First-principles data

| compound | space group | case | method | remark | result | expt. |
|---|---|---|---|---|---|---|
| LaCoNiAs2 | - | (100) film, about 8 Å thick, with Ce for the outermost La | BLYP+U+SOC | - | DOS within ~0.2 eV of EF 1.371 states/eV per atom; largest atomic spin magnetic moment 0.632 μ_B; maximum magnitude of the site-projected orbital moment 0.572 μ_B | - |
| RuAl2 | I4/mmm | V substituting for Al, 1 in 18 | WC | doubtful: the moment doesn't fit the electron count, so bands are partly filled on this k-mesh | total spin magnetic moment of the cell 2.296 μ_B; largest atomic spin magnetic moment 1.332 μ_B | - |
| intermetallic Nb4W2Mo3 | P-3m1 | - | DFT (PBEsol) | doubtful: the average over energy may be far from the value at the Fermi level itself, and can even change the other way | DOS within ~0.4 eV of EF 0.561 states/eV per atom | - |
| Pb7S2Se2Te3 | P-1 | In incorporated on the Pb sublattice (next to 2 S and 4 Se), 1-in-14 replacement | LAK | - | calculated largest energy gap near the Fermi level 0.438 eV; calculated HOMO-LUMO gap 0.000 eV | - |
| calcium copper zinc germanide (Ca2Cu4ZnGe3) | P-4m2 | Al incorporated on the Zn sublattice, 1-in-4 replacement | HSE06 hybrid DFT | - | DOS within ~0.4 eV of EF 0.324 states/eV per atom | - |
| intermetallic NiAl7 | Fm-3m | neutral Al vacancy (next to 10 Al and 2 Ni), 64-atom host supercell | HSE06 hybrid DFT | doubtful | DOS within ~0.4 eV of EF 0.388 states/eV per atom | - |
| intermetallic Mg5In6Al (001) surface | Immm | d_slab = 13.6 Å | DFT (PBEsol) | - | calculated VBM–CBM gap 0.00 eV | - |
| thallium lead selenide (Tl2Pb2Se3) | C2/m | - | r2SCAN meta-GGA | - | mh* (harmonic average over directions) 0.210 m₀ | - |
| VMo3 | Immm | (010) surface, 8.7 Å film | r2SCAN meta-GGA | - | surface energy σ 3.02 J/m² | - |
| ordered In0.25Al0.5Ga0.25P0.5Sb0.5 | P1 | - | HSE06 hybrid DFT | doubtful | CBM effective mass 0.19 m₀ | - |
| ordered In0.25Al0.75As0.25Sb0.75 | Cm | - | DFT-LDA | - | CBM effective mass 0.07 m₀ | - |
| intermetallic Ba5Ga (110) surface | P4/mmm | d_slab = 8.8 Å | DFT (PBEsol) | - | surface energy σ 0.39 J/m² | - |
| indium gold antimonide (InAu2Sb) | Pmmn | - | r²SCAN+rVV10 | - | DOS within ~0.2 eV of EF 0.308 states/eV per atom | - |
| intermetallic RuPt2Al4 | R-3m | - | DFT (PBEsol) | - | formation enthalpy -0.94 eV per atom | - |
| intermetallic NbAu2 | P6/mmm | Cd incorporated on the Nb sublattice, 1-in-9 replacement | OFR2 | - | DOS within ~0.4 eV of EF 0.422 states/eV per atom | - |
| SiP (silicon phosphide) | R-3m | two-dimensional crystal, N = 3 layers | rVV10 | - | electron affinity (EA) 4.34 eV | - |
| Nb6Ni7 | - | (10-11) film, about 8 Å thick | DFT (PBEsol) | - | WF 4.24 eV | - |
| orthorhombic CuGeO3 | Pmma | B substituting for Ge, 1 in 8 | N12 | not the ground state; doubtful: it includes the strain energy of another functional's geometry | substitution energy E_sub -1.11 eV | - |
| CaIrGaSn | Cmc21 | - | DFT (PBEsol) | - | DOS within ~0.4 eV of EF 0.452 states/eV per atom | - |
| Sr3Al3SiGeNbO14 | P3 | - | DD-PBE0 | - | median optical transition energy 13.41 eV | - |
| zirconium aluminum antimonide (Zr5AlSb3) | P63/mcm | Hg incorporated on the Al sublattice, 1-in-4 replacement | vdW-DF2 | - | DOS within ~0.4 eV of EF 0.515 states/eV per atom | - |
| YPtPdIn | - | (110) film, about 12 Å thick | DFT (PBEsol) | - | calculated VBM–CBM gap 0.00 eV | - |
| intermetallic SrCa2Ga2 | I4/mmm | La incorporated on the Sr sublattice, 1-in-5 replacement | HSE06 hybrid DFT | - | DOS within ~0.4 eV of EF 0.668 states/eV per atom | - |
| Pb3O4 | Pbam | (100) surface, 17.0 Å film | HSE06 hybrid DFT | - | surface energy σ 0.23 J/m² | - |
| TiRh3 | Pm-3m | W substituting for Ti, 1 in 8 | MS0 | doubtful: it includes the strain energy of another functional's geometry | substitution energy E_sub 1.14 eV | - |
| Mg3Zn4O7 | C2/m | neutral Zn vacancy (site 2 of 2), 28-atom cell | DD-RSH-CAM | - | total spin magnetic moment of the cell 2 μ_B | - |
| sodium copper manganese selenide (NaCuMnSe2) | Cm | As incorporated on the Se sublattice (next to 1 Cu and 3 Mn), 1-in-12 replacement | r²SCAN+rVV10 | doubtful: the moment doesn't fit the electron count, so bands are partly filled on this k-mesh | total spin magnetic moment of the cell 0.557 μ_B; largest atomic spin magnetic moment 4.268 μ_B | - |
| intermetallic FeCo2Ni2 | I4mm | - | HSE06 hybrid DFT | doubtful: it includes the strain energy of another functional's geometry | formation enthalpy -0.05 eV per atom | - |
| SrPd2GeP | I4mm | neutral P-on-Pd antisite defect, 25-atom host supercell | r2SCAN meta-GGA | - | DOS within ~0.4 eV of EF 0.383 states/eV per atom | - |
| rubidium lithium fluoride (RbLi2F3) | Immm | (100) surface plane, d_slab = 3.8 Å | r2SCAN meta-GGA | - | ionisation energy 7.25 eV | - |
| Heusler NbCo2Al | Fm-3m | - | BEEF-vdW | - | DOS within ~0.4 eV of EF 0.397 states/eV per atom; spin polarization near the Fermi level 46.75 %; largest atomic spin magnetic moment 1.043 μ_B | ordered moment = 0.67 μB (for Co) |
| BaAuSbSe3 | P21/m | - | HSE06 hybrid DFT | - | DOS within ~0.4 eV of EF 0.084 states/eV per atom | - |